Calculated properties

## Sr3Co2O7 (Ccce)
r²SCAN results
remark: the magnetic order is undecided
largest atom-resolved magnetic moment: 1.95 μ_B
volume magnetization μ_0M: 0.40 T
abs(P(E_F)): 11 %
min(E_non-FM) − E_FM: 0.0 meV per magnetic atom

## half-Heusler MnPtSn (F-43m)
r²SCAN results
formation energy per atom: -0.6 eV per atom

## rock-salt ScSb (Fm-3m)
GGA-PBEsol results
bulk modulus B: 73 GPa
expt.: bulk modulus 58 GPa (powder, synchrotron X-ray diffraction under pressure)

## Ba7ZrTa16O48 (P1)
GGA-PBEsol results
density: 7.13 g cm⁻³
signed distance to the hull of all other phases (positive above): 59 meV per atom

## Ni7Ir3 (C2/m)
r²SCAN results
bulk modulus B: 247 GPa

## L11 NiCu
r²SCAN results
average volume per atom: 11 Å³/atom

## CuAl31Bi16Sb16 (C2)
r2SCAN+rVV10 results
bulk modulus B: 52 GPa

## AgGaTeSe(1 0 2) surface (I2_12_12_1)
r2SCAN+rVV10 results
surface energy per unit area: 0.4 J/m^2

## Mg5Ag4 (I4/mmm)
r²SCAN results
bulk modulus B: 65 GPa

## GeSeS (P2_1/c)
r2SCAN+rVV10 results
bulk modulus B: 16 GPa

## Ca2LaHg3(0 1 0) surface (Cmmm)
r²SCAN results
remark: on (010), N next to Ca, H to Ca, Hg and La
r2SCAN final-state (FS) energy of NH3 split into neighbouring adsorbates: -1.20 eV

## Pb7GaTi8O24 (P4mm)
r²SCAN results
largest atom-resolved magnetic moment: 0.16 μ_B
volume magnetization μ_0M: 0.00 T
min(E_non-FM) − E_FM: -2 meV per magnetic atom

## V7Al45 (C2/m)
r²SCAN results
bulk modulus B: 105 GPa

## Cu2HfIn(1 1 0) surface (Fm-3m), slab: large
RPBE results
RPBE-calculated fluorine adsorption energy ΔE_F*: -2.051 eV

## ErY3Ti4Si2O18 (P2_1)
r²SCAN results
remark: 4f levels left out
theoretical bandgap energy: 3.7 eV

## Sc2CoSn6 (Cmmm)
r2SCAN+rVV10 results
elongation ratio of the Wulff shape: 1.05
ECS flatness: 1.09
percentage area of the main crystallographic form in the equilibrium habit: 20 %
mean specific surface energy of the Wulff polyhedron: 1.09 J/m^2
E_f of a 5 nm nanoparticle: -0.152 eV per atom
sphericity of the equilibrium crystal shape: 0.96

## Cd3ZnTe4 (R3m), neutral Te vacancy
r2SCAN+rVV10 results
change in net magnetic moment per vacancy: 0.00 μ_B

## Ag2HgSiSe3S (Cm), (001) surface
r²SCAN results
remark: may be polar
surface energy per unit area: 0.7 J/m^2

## Sr2IrTaO6 (C2/m), neutral vacancy on the oxygen sublattice (V_{O})
r²SCAN results
change in net magnetic moment per vacancy: 0.00 μ_B

## TiSn7O16 (Immm), interstitial Mg
the study of a defect (r2SCAN, against HSE06's band edges, with one trapped carrier's self-interaction removed) results
E_form (mid-gap Fermi level, growth conditions favoring the defect): -0.23 eV
ΔE_f of the interstitial (E_F at mid-gap, μ of the pure element): -3.67 eV

## MgBe2Te3 (Cmc2_1)
r2SCAN+rVV10 results
modulus of elasticity in shear: 27 GPa
Young's modulus: 69 GPa

## Mn4FeGa (Cm)
r²SCAN results
formation energy per atom: -0.1 eV per atom

## Ti2SnO5 (Pmmn)
r²SCAN results
formation energy per atom: -2.7 eV per atom

## Rb3GeSe3 (C2/c)
r2SCAN+rVV10 results
modulus of elasticity in shear: 12 GPa
Young's modulus: 28 GPa